formula & space group & theory & ΔH$_f$ [eV/atom] & experiment \\
\hline
fergusonite NbYO$_4$ & - & rev-vdW-DF2 & -3.4 & - \\
LiNi9O10 & P-1 & r2SCAN meta-GGA & -1.2 & - \\
BiCa$_2$O$_4$ & Pbam & r2SCAN+rVV10 & -2.4 & - \\
Zr$_3$NaTe$_6$ & P-3m1 & r2SCAN meta-GGA & -1.1 & - \\
NbSeS & P-3m1 & r2SCAN+rVV10 & -1.1 & - \\
VTiCrTe$_4$ & Cm & r2SCAN meta-GGA & -0.6 & - \\
α-AlNa$_3$F$_6$ & - & r2SCAN+rVV10 & -3.5 & formation enthalpy = -3309.5 kJ/mol (cryolite, 298 K) \\
TaNaO$_3$ & R-3c & B3LYP & -2.9 & TaNaO3 (orthorhombic perovskite, Pnma): formation enthalpy = -1378 kJ/mol (powder, 298 K, oxide melt solution calorimetry with thermochemical cycle) \\
TiBa$_3$S$_5$ & I4/mcm & r2SCAN meta-GGA & -2.2 & - \\
V$_3$NaO$_7$ & C2 & r2SCAN+U & -2.4 & - \\
Li2Dy3Ga9 & Immm & r2SCAN meta-GGA & -0.6 & - \\
Ga$_2$Nd$_2$Se & R-3m & HSE06 hybrid DFT & -1.4 & - \\
InMnNi$_2$ & Fm-3m & r2SCAN meta-GGA & -0.2 & formation enthalpy = -97.99 kJ/mol (298 K, direct reaction calorimetry) \\
Ga$_5$Ru$_6$Ge & P-3m1 & r2SCAN meta-GGA & -0.3 & - \\
BaTl$_2$Te$_2$ & R-3m & r2SCAN+rVV10 & -1.0 & - \\
Zr$_4$InN$_3$ & P6$_3$/mmc & r2SCAN meta-GGA & -1.6 & - \\
In$_3$AgP$_2$Se$_2$ & P-4m2 & r2SCAN+rVV10 & -0.4 & - \\
AsSe$_2$ & C2 & r2SCAN+D4 & -0.1 & - \\
SnCdCu$_2$TeSe$_3$ & Cm & r2SCAN+rVV10 & -0.4 & - \\
α′-InAg$_3$ & Pm-3m & r2SCAN meta-GGA & 0.0 & - \\
Cu$_3$BiSe$_4$ & Cm & HSE06 hybrid DFT & -0.2 & - \\
Ti5ZnGa3 & P63/mcm & r2SCAN meta-GGA & -0.5 & - \\
Cu$_2$Te & C2/m & r2SCAN+rVV10 & -0.1 & Cu2Te (phase not stated): formation enthalpy = -10 kcal/mol (298 K) \\
Nb$_3$Sr$_5$O$_{13}$ & P6$_3$/m & r2SCAN meta-GGA & -3.0 & - \\